## AgMg<sub>4</sub>Rh [P4/mmm]
DFT (r2SCAN) results
remark: doubtful: the k-mesh, or the interpolation on it, may be too coarse
lattice constant a: 3.263 Å
lattice constant c: 10.12 Å

## Co<sub>4</sub>HfMo [F-43m]
DFT (r2SCAN) results
lattice constant a: 6.678 Å
density: 11.38 g/cm³
mean distance to the nearest neighbour: 2.496 Å

## BeCd<sub>2</sub>MgTe<sub>4</sub> [P-42m], -1.6% biaxial strain parallel to (001)
DFT (r2SCAN) results
lattice constant a: 6.222 Å
lattice constant c: 6.397 Å
density: 5.154 g/cm³
mean distance to the nearest neighbour: 2.607 Å
shortest distance from Te to its first shell of neighbours: 2.487 Å
longest distance from Te to its first shell of neighbours: 2.822 Å

## Ca2CdI6 [C2/m]
r2SCAN+D3(BJ) results
lattice constant a: 15.95 Å
lattice constant b: 4.391 Å
lattice constant c: 10.36 Å
density: 4.501 g/cm³
mean distance to the nearest neighbour: 3.065 Å
β of the conventional cell: 104.1 °

## ordered GaSe<sub>0.5</sub>S<sub>0.5</sub> [R3m]
r2SCAN+D3(BJ) results
lattice constant a: 3.666 Å
lattice constant c: 23.61 Å
density: 4.542 g/cm³
mean distance to the nearest neighbour: 2.392 Å
shortest distance from Se to its first shell of neighbours: 2.430 Å
longest distance from Se to its first shell of neighbours: 2.430 Å

## MgBe2SeS2 [Cc], +1.2% uniaxial strain along [001]
hybrid DFT (HSE06) results
lattice constant a: 6.327 Å
lattice constant b: 11.16 Å
lattice constant c: 6.416 Å
density: 2.873 g/cm³
mean distance to the nearest neighbour: 2.177 Å
shortest distance from Mg to its first shell of neighbours: 2.411 Å

## AlGeNi [F-43m], at p = 12 GPa
DFT (r2SCAN) results
lattice constant a: 5.454 Å
density: 6.483 g/cm³
mean distance to the nearest neighbour: 2.361 Å
shortest distance from Al to its first shell of neighbours: 2.361 Å
longest distance from Al to its first shell of neighbours: 2.361 Å
change in volume: -7.158 %

## C<sub>4</sub>SiTaTi<sub>2</sub> [P3m1], uniaxial strain ∥ [0001]: -0.8%
DFT (r2SCAN) results
lattice constant a: 3.292 Å
lattice constant c: 10.79 Å
density: 5.785 g/cm³
mean distance to the nearest neighbour: 1.978 Å
shortest distance from Si to its first shell of neighbours: 1.872 Å
longest distance from Si to its first shell of neighbours: 1.995 Å

## 3R-moly disulfide [R3m], uniaxial strain ∥ [1-100]: -1%
HSE06+D3 results
lattice constant a: 3.114 Å
lattice constant c: 18.68 Å
density: 5.052 g/cm³
mean distance to the nearest neighbour: 2.373 Å
shortest distance from Mo to its first shell of neighbours: 2.373 Å
longest distance from Mo to its first shell of neighbours: 2.382 Å
experiment: unstrained MoS2 (3R, R3m): density 5.0098 g/cm³ (single crystal); unstrained MoS2 (rhombohedral, R3m): a = 3.16, c = 18.45 Å

## Al<sub>2</sub>Te<sub>5</sub> [Cmc2<sub>1</sub>], +1% biaxial strain parallel to (001)
HSE06+D3 results
lattice constant a: 4.185 Å
lattice constant b: 16.20 Å
lattice constant c: 13.85 Å
density: 4.893 g/cm³
mean distance to the nearest neighbour: 2.656 Å
shortest distance from Te to its first shell of neighbours: 2.565 Å

## titanium(IV) oxide-II, uniaxial strain ∥ [010]: +1.2%
DFT (r2SCAN) results
lattice constant a: 4.524 Å
lattice constant b: 5.580 Å
lattice constant c: 4.883 Å
density: 4.304 g/cm³
mean distance to the nearest neighbour: 1.868 Å
shortest distance from Ti to its first shell of neighbours: 1.868 Å
experiment: TiO2 (Pbcn): a = 4.531, b = 5.501, c = 4.906 Å (powder, on the paper's own axes); unstrained TiO2 (srilankite, Pbcn): density 4.37 g/cm³

## RbBrCl2 [P63/mmc]
DFT (r2SCAN) results
lattice constant a: 5.357 Å
lattice constant c: 14.56 Å
density: 2.168 g/cm³
mean distance to the nearest neighbour: 2.641 Å